With GFN1-xTB (tight binding), we obtain for trigonal NbW2MoS8 (P3m1) an atomic volume of 17 A^3/atom.

Experiment gives Au3In (Pmmn) a volume of 17.98 Å³/atom (diffraction). Calculations on trigonal Au3In (P-3m1) with DFT-PBEsol yield an atomic volume of 18 A^3/atom.